First-principles data

When Au1 Cu2 La1 (R3m) is calculated with PBEsol, the electronic DOS in a window of about ±0.2 eV centered on the Fermi energy is 0.621 states/eV per atom, the mean Fermi velocity ⟨vF⟩ is 4.449 10⁵ m/s and the energy per atom referenced to the Amm2 structure is 49.09 meV/atom.

When Al1 Cd3 Pt4 (I4/mmm) (constrained to the Pt4Zn3Al lattice) is calculated with r²SCAN, the electronic DOS in a window of about ±0.2 eV centered on the Fermi energy is 0.202 states/eV per atom, the isotropic shear modulus μ (Hill approximation) is 101.4 GPa, the E_Hill is 276.6 GPa, the C11 is 438.2 GPa, the C12 is 256.4 GPa and the C13 is 307.7 GPa.

When CdSb2 (I4122) is calculated with MS-B86bl, the electronic DOS in a window of about ±0.2 eV centered on the Fermi energy is 0.127 states/eV per atom.

We ran SCAN+rVV10 on CoAl2 (Fm-3m) and found that its electronic DOS in a window of about ±0.2 eV centered on the Fermi energy is 0.581 states/eV per atom and its mean Fermi velocity ⟨vF⟩ is 6.042 10⁵ m/s.

When Bi1 Cu3 O6 (Cmmm) is calculated with BEEF-vdW, the electronic DOS in a window of about ±0.2 eV centered on the Fermi energy is 1.007 states/eV per atom.

We ran HLE17 on Ga2 La1 Ni4 Y1 (P-6m2) (+2.4% (0001) biaxial strain) and found that its electronic DOS in a window of about ±0.2 eV centered on the Fermi energy is 0.714 states/eV per atom.

When Au3 V1 (I4/mmm) is calculated with LDA (remark: not the ground state), the electronic DOS in a window of about ±0.2 eV centered on the Fermi energy is 1.214 states/eV per atom, the mean Fermi velocity ⟨vF⟩ is 1.982 10⁵ m/s, the DOS spin polarization near EF is 56.07 % and the largest local spin magnetic moment μ_spin is 1.845 μ_B.

When La2NiO4 (I4/mmm) (-1% biaxial strain in the (001) plane) is calculated with PBEsol, the electronic DOS in a window of about ±0.2 eV centered on the Fermi energy is 0.277 states/eV per atom, the DOS spin polarization near EF is -63.41 % and the largest local spin magnetic moment μ_spin is 0.274 μ_B. In experiments on unstrained La2NiO4 (P42/ncm), the ordered moment is 1.7 μB (for Ni, roughly).

When Co3 Mn2 Ni1 Pd2 (P-4m2) is calculated with WC, the electronic DOS in a window of about ±0.2 eV centered on the Fermi energy is 1.576 states/eV per atom, the DOS spin polarization near EF is -12.72 % and the largest local spin magnetic moment μ_spin is 2.901 μ_B.

When Ba2 Cu1 O6 W1 (I4/mmm) is calculated with WC (remark: doubtful: the run may have ended in a false, metastable or unconverged electronic or spin state), the electronic DOS in a window of about ±0.2 eV centered on the Fermi energy is 0.259 states/eV per atom and the largest local spin magnetic moment μ_spin is 0.000 μ_B.

When Ni5 V1 (C2/m) (constrained to the NbNi5 lattice) is calculated with GAM, the electronic DOS in a window of about ±0.2 eV centered on the Fermi energy is 1.197 states/eV per atom.

We ran vdW-DF-cx on Ca1 P4 Ti1 Y2 (P2/m) and found that its electronic DOS in a window of about ±0.2 eV centered on the Fermi energy is 0.190 states/eV per atom.

We ran r²SCAN on B4 Ta3 (Immm) (shear strain of +3% between the [100] and [001] directions) and found that its electronic DOS in a window of about ±0.2 eV centered on the Fermi energy is 0.246 states/eV per atom, its elastic strain energy is 6.120 meV/atom and its σ_shear is 6.283 GPa.

We ran LAK on In5 Ni2 Zr1 (I4/mmm) and found that its electronic DOS in a window of about ±0.2 eV centered on the Fermi energy is 0.360 states/eV per atom.

When Nb1 O1 (P4/nmm) is calculated with r2SCAN+rVV10, the electronic DOS in a window of about ±0.2 eV centered on the Fermi energy is 0.700 states/eV per atom and the mean Fermi velocity ⟨vF⟩ is 3.389 10⁵ m/s.

We ran PBEsol on Ir1 Mn2 N1 (P-6m2) and found that its electronic DOS in a window of about ±0.2 eV centered on the Fermi energy is 1.030 states/eV per atom and its mean Fermi velocity ⟨vF⟩ is 3.075 10⁵ m/s.